First-principles data

CoNiP (P4/nmm, tetragonal), under biaxial strain of +3% in the (100) plane, other dimensions fixed
functional: HSE06
theoretical band gap: 0.0 eV

Cs3SF (Pm-3m)
functional: SevenNet-l3i5 (machine-learned potential)
bulk modulus: 17 GPa

TlNiInF₆ (P312, trigonal), lattice parameters set to TlNiGaF₆ values
functional: r2SCAN
average nearest-neighbor distance ⟨dNN⟩: 2.066 Å
mean In-site bond distance (CN = 6): 2.072 Å

Ni2Ru7 (Immm)
functional: PBEsol
cell volume per atom: 13 Å3/atom

C₁₈H₁₀Cl₂ (P-1, triclinic), under 2 GPa
functional: rVV10
remark: doubtful: the cell isn't fully relaxed
me*: 5.06 m0

ZnBi₂Te (R3m, rhombohedral)
functional: PET-OMAD-S+D3(BJ) (machine-learned potential)
bulk modulus: 40 GPa

Nd3FeAlS7 (P63)
functional: PBE
lattice parameter along the a axis: 9.753 Å
c: 6.285 Å

C6H12CuN2O8 (P-1)
functional: r2SCAN+D3(BJ)
magnetization M: 0.0 μB/atom

TaRuP (Pnma), on the lattice of TaFeP
functional: PBEsol+DMFT
max. long-lived d moment (PM state): 0.028 Bohr magnetons
largest instantaneous d-shell moment m_inst: 1.434 Bohr magnetons
mass enhancement factor: 1.046

Cs₂TlAlCl₆ (P4/mmm, tetragonal)
functional: PET-OMAD-S (machine-learned potential)
remark: without LO-TO splitting
highest-frequency Γ mode without LO–TO splitting: 531 1/cm

Ni4V2Ge5 (Ibam), +1% uniaxial strain along [100]
functional: PBEsol
DOS within ~0.4 eV of EF: 0.701 states/eV per atom
strain energy per atom: 0.828 meV atom⁻¹
axial stress under uniaxial loading (tensile positive): 1.970 GPa

KRuO₃ (Pm-3m, cubic)
functional: PBEsol
VRH Poisson's ratio: 0.267
isotropic aggregate VP: 7.731 km s⁻¹
aggregate shear-wave velocity VS: 4.359 km s⁻¹
elastic Debye temperature θD: 640.3 K

Y5Se4S (I4/mmm)
functional: HSE06
theoretical band gap: 0.0 eV

HgS (Pm-3m)
functional: r2SCAN
DOS within ~0.2 eV of EF: 0.967 states/eV per atom
average vF: 4.070 10⁵ m/s

Cu₃Co (Immm, orthorhombic)
functional: N12
remark: doubtful: it includes the strain energy of another functional's geometry
ΔEf: 0.2 eV atom⁻¹

elemental silicon (Si) (P4₂/mnm, tetragonal)
functional: SCC-DFTB (tight binding)
theoretical band gap: 2.5 eV
experiment: Si (diamond cubic, Fd-3m): band gap = 1.12 eV (300 K, absorptance spectroscopy with Tauc analysis)

LaMnNP (P4/nmm, tetragonal), ferromagnetic configuration
functional: HSE06
magnetization M: 0.5 μB/atom

RbSrSb (P63/mmc), on the lattice of KSrSb
functional: LDA
bulk modulus: 36 GPa

Co₃PtNi₂ (I4₁/amd, tetragonal)
functional: PBEsol+DMFT
max. long-lived d moment (PM state): 1.104 Bohr magnetons
largest instantaneous d-shell moment m_inst: 1.714 Bohr magnetons
mass enhancement factor: 2.639

InAl₅PAs₅ (P3m1, trigonal)
functional: PBEsol
directional harmonic mean hole mass ⟨1/mh*⟩⁻¹: 0.266 m0

Pd₆In₂SnSb (P-6m2, hexagonal)
functional: r2SCAN
DOS within ~0.2 eV of EF: 0.457 states/eV per atom

Ga₂Sc₃N₅ (C2/m, monoclinic), biaxially strained by +1% in the (010) plane
functional: PBEsol
remark: doubtful
me*: 0.47 m0

Cu2ZnGeSe4 (C2)
functional: PET-MAD-S 1.6 (machine-learned potential)
energy difference ΔE with respect to the I-42m ordered configuration: -0.964 meV atom⁻¹

Ti₂MnFeIr₂Al₂ (P-4m2, tetragonal)
functional: MS0
ΔEf: -0.9 eV atom⁻¹